Calculated properties

GeIrF6 in R-3 by r²SCAN → density 6.132 g/cm³, mean distance to the nearest neighbour 1.889 Å, lattice constant a 5.060 Å, lattice constant c 13.88 Å, mean distance from the Ge site to its 6 nearest neighbours 1.859 Å
LiRhSi2 in P2_1/m by GGA-PBEsol → calculated band gap 0.00 eV
NaBiS2 in I41/amd, +1% uniaxial strain along [110] by LDA (VWN) → calculated smallest direct gap 0.847 eV [measured: NaBiS2 (alloy, Fm-3m): band gap 1.4 eV (nanostructure, optical absorption)]
HfW2Si2C5 in R3m by r²SCAN → density 8.829 g/cm³, mean distance to the nearest neighbour 1.961 Å, lattice constant a 3.200 Å, lattice constant c 42.14 Å, mean distance from the W site to its 4 nearest neighbours 2.052 Å
TlMnOSe in P4/nmm by LDA → density of states within about 0.2 eV of the Fermi level 0.526 states/eV per atom, spin polarisation near the Fermi level 61.88 %, largest spin moment on one atom 3.416 μB
VMnIrRh in Pmmm, under biaxial strain of +3% in the (001) plane by r²SCAN (remark: doubtful) → mean in-plane stress, positive in tension 7.604 GPa
ordered Mg0.5Zn0.5GaAlO4 in Imm2, under biaxial strain of -1.5% in the (001) plane by GGA-PBEsol (remark: doubtful) → hole mass (harmonic mean over directions) 1.988 m_e
InAlWSe6 in P-31c by r²SCAN+rVV10 → density of states within about 0.4 eV of the Fermi level 0.416 states/eV per atom
Lu3ScSb4 in Pm-3m by r²SCAN+rVV10 → calculated band gap 0.00 eV
YGe2TaO8 in I-4m2 by GGA-PBEsol → hole mass (harmonic mean over directions) 2.547 m_e
Al5NAs2Sb2 in R3m by PET-OMat-S (machine-learned potential) → formation energy -0.19 eV per atom
B2 CoFe, under biaxial strain of +1.5% in the (110) plane by GGA-PBEsol → orbital moment of the most magnetic element 0.055 μB, energy relative to the unstrained cell 5.813 meV/atom, mean in-plane stress, positive in tension 5.808 GPa
BeOsSi in I4mm by HSE → calculated smallest direct gap 2.408 eV, hole mass (harmonic mean over directions) 0.293 m_e
AuAgPd6In4 in P3m1 by HSE (remark: doubtful: it includes the strain energy of another functional's geometry) → formation energy -0.56 eV per atom
Mg3Y2Lu2Co2 in C2/m, C2/m ordering, 75% unlike pairs by optPBE-vdW → calculated band gap 0.00 eV
CoNiSi in Pnma, at 5 GPa by mTASK → density of states within about 0.4 eV of the Fermi level 0.708 states/eV per atom